## KNa2PO4 in I-42m
DFT-r2SCAN results
ρ: 2.70 g/cm³
formation energy ΔEcp relative to the most competing phases: -3 meV per atom
atomisation energy per atom: 4.60 eV atom⁻¹

## Co₉WTi₂ in R3m, No. 160
DFT-r2SCAN results
current spin polarization: -16 %
smallest principal plasma frequency: 2.51 eV
largest principal plasma frequency: 2.84 eV
ρλ: 17.5 10⁻¹⁶ Ω m²
minimum ρλ over the transport axes: 17.1 10⁻¹⁶ Ω m²
(ρλ)_max (worst axis): 17.7 10⁻¹⁶ Ω m²

## Li2Hf(CN2)3 in R-3c
DFT-HSE06 results
theoretical band gap: 3.86 eV

## AuNaS in Cmcm, No. 63
DFT-r2SCAN results
high-frequency dielectric constant ε∞ (r2SCAN): 5.20

## CdAu₂Ca₅ in I4/mcm, No. 140
r2SCAN+rVV10 results
ρ: 5.09 g/cm³
formation energy ΔEcp relative to the most competing phases: -18 meV per atom
atomisation energy per atom: 3.07 eV atom⁻¹
density of states at the Fermi level: 0.66 per eV per atom

## Ca₂LiNTe in P4/mmm, No. 123
DFT-r2SCAN results
theoretical Kane energy at the minimum direct band gap: 0.48 eV

## MgPd4Ga3 in Im-3m
DFT-r2SCAN results
atomic volume: 14.7 Å³ per atom

## HAsO₂ in Pca2₁, No. 29
r2SCAN+D4 results
magnetic moment: 0.00 μB per atom

## NiBaO₂ in Cmcm, No. 63
r2SCAN+U results
theoretical smallest direct gap: 1.71 eV

## ZnSrNa₂Sb₂ in Pmc2₁, No. 26, temperature: 300
DFT-r2SCAN results
phonon thermal conductivity κph in the direction where it is highest, from the Boltzmann equation with r2SCAN at room temperature: 0.78 W/(m K)
lowest directional κL at room temperature (r2SCAN, phonon BTE): 0.40 W/(m K)
κph anisotropy ratio (max/min, 300 K, r2SCAN-BTE): 1.97
direction-averaged phonon thermal conductivity of the isotopically pure crystal at room temperature from the Boltzmann transport equation with r2SCAN: 0.58 W/(m K)
mode-averaged phonon linewidth normalized by frequency at room temperature with the r2SCAN meta-GGA: 5.3 %
off-diagonal share of κ_lat at room temperature with the r2SCAN meta-GGA: 31 %

## CuTiSb in F4̄3m, No. 216
r2SCAN+rVV10 results
enthalpy of formation: -0.13 eV atom⁻¹

## NbTa₂O₃ in P4/mmm, No. 123
DFT-r2SCAN results
r.m.s. velocity on the Fermi surface: 6.82 10⁵ m/s

## RbGeBr3 in R3m
DFT-r2SCAN results
electronic part of the relative permittivity (εel): 5.54

## CaAl in Cmcm, element: Al
PBEsol, harmonic results
lowest zone-centre optic phonon wavenumber calculated with PBEsol (negative when imaginary): 143 cm^-1
highest zone-centre vibrational frequency in PBEsol neglecting LO–TO splitting: 314 cm^-1
PBEsol-calculated frequency of the lowest-lying cell-doubling phonon (negative for an unstable mode): -67 cm^-1
most negative phonon frequency (PBEsol, 0 if no imaginary modes): -68 cm^-1
PBEsol highest phonon frequency ω_max: 314 cm^-1

## sulvanite Cu3VS4 in P-43m
DD-r2SCANH with spin-orbit coupling results
theoretical band gap: 2.12 eV
lab value: band gap 1.3 eV (infrared absorption edge)

## NiDy₂As₂ in P6₃/mmc, No. 194
DFT-r2SCAN results
ρ: 8.67 g/cm³
formation energy ΔEcp relative to the most competing phases: 30 meV per atom
density of states at the Fermi level: 0.23 per eV per atom

## V₂ScYO₈ in I4̄m2, No. 119
DFT-r2SCAN results
enthalpy of formation: -3.20 eV atom⁻¹

## SnK₂GeH₆ in Pm, No. 6, gap: G0W0, wavelength: 1550, thickness: 500
r2SCAN+rVV10 with independent particles and G0W0's gap, at long wavelengths results
independent-particle refractive index in the long-wavelength limit: 1.93
long-wavelength birefringence in the independent-particle approximation: 0.067

## Bi₂Pd₂Ba in P2₁/m, No. 11
DFT-r2SCAN results
unscreened plasma frequency ωp from the r²SCAN functional: 3.95 eV
r2SCAN resistivity of a square wire of width 8 nm at room temperature: 46.1 uOhm cm
phonon-limited resistivity at 77 K from the Ziman formula (r2SCAN): 8.62 uOhm cm
temperature coefficient of the phonon-limited resistivity at room temperature in r2SCAN: 0.341 % per K
Drude relaxation time at room temperature (r2SCAN): 8.1 fs
resistivity anisotropy ρ_max/ρ_min: 3.60

## Be₂CaAs₂ in P3̄m1, No. 164, temperature: 300
Boltzmann equation in PET-MAD, on a structure that the potential relaxed and DFT didn't results
direction-averaged lattice thermal conductivity at room temperature from the phonon BTE with a machine-learning interatomic potential: 23.77 W/(m K)
κL along the highest-κL direction (BTE, MLIP, 300 K): 28.20 W/(m K)
lowest principal lattice thermal conductivity (LTC) at room temperature from a phonon BTE calculation with a machine learning potential (MLP): 14.9 W/(m K)
max-to-min anisotropy ratio of the phonon thermal conductivity at room temperature from BTE calculations with a machine-learned force field: 1.89
orientation-averaged phonon thermal conductivity at room temperature excluding phonon-isotope scattering (BTE with MLIP force constants): 24.13 W/(m K)
mean ratio of phonon linewidth to phonon frequency at room temperature from the Boltzmann equation with MLIP force constants: 0.7 %

## ScSI in Pmmn, No. 59
r2SCAN+rVV10 results
atomic volume: 29.5 Å³ per atom

## C15 Al₂Ca
DFT-r2SCAN results
r2SCAN logarithmically averaged phonon energy ħω_log: 24.6 meV
r2SCAN product λ⟨ω²⟩ of EPC constant and mean square phonon frequency: 234 meV²
μ₀H_c(0 K): 0 mT

## SrCdBi2 in I4/mmm
DFT-r2SCAN results
ρ: 8.07 g/cm³
formation energy ΔEcp relative to the most competing phases: -4 meV per atom
atomisation energy per atom: 2.44 eV atom⁻¹
density of states at the Fermi level: 0.21 per eV per atom
lab value: density 8.35 g/cm³ (SrZnBi2 type, single crystal, X-ray density, X-ray diffraction)

## Ce₂O₆C in Cmcm, No. 63, spin polarisation off
r2SCAN+rVV10 results
ρ: 6.30 g/cm³
atomisation energy per atom: 6.58 eV atom⁻¹

## SnRbBr₃ in Imma, No. 74
DFT-r2SCAN results
electronic part of the relative permittivity (εel): 5.21

## NaK₂PO₄ in I4̄2m, No. 121
r2SCAN+rVV10 results
ρ: 2.57 g/cm³
formation energy ΔEcp relative to the most competing phases: 130 meV per atom
atomisation energy per atom: 4.54 eV atom⁻¹

## Pd₃Ni₃Si₂P in P6̄2m, No. 189
DFT-PBEsol results
intrinsic resistivity at 300 K: 11.8 uOhm cm

## jervisite (ScNaSi₂O₆)
DFT-r2SCAN results
atomic volume: 11.4 Å³ per atom
lab value: volume 11.38 Å³/atom (diffraction)

## chalcopyrite InLiTe₂
DFT-r2SCAN results
dh: 0.0 pC/N
maximum shear-mode piezoelectric charge coefficient: 3.2 pC/N
largest squared coupling factor of the thickness-shear mode: 0.2 %

## LaRu2Ga2B in P4/mmm
anisotropic Eliashberg theory in r2SCAN results
r2SCAN superconducting critical temperature from the anisotropic Eliashberg equations: 0.0 K

## orthorhombic-II ZrO₂
DFT-r2SCAN results
high-frequency dielectric constant ε∞ (r2SCAN): 5.77
lab value: ZrO2 (phase not stated): electronic permittivity 4.8 (refractive index squared)

## Pd₂NaSb in Fm3̄m, No. 225
DFT-PBEsol results
logarithmic average phonon frequency ω_log: 7.0 meV
λL (clean limit): 41 nm
coherence length ξ of the defect-free superconductor: 359 nm
relative spread of the superconducting gap Δk across the Fermi surface: 63 %
electron–phonon coupling constant times mean square phonon energy: 55 meV²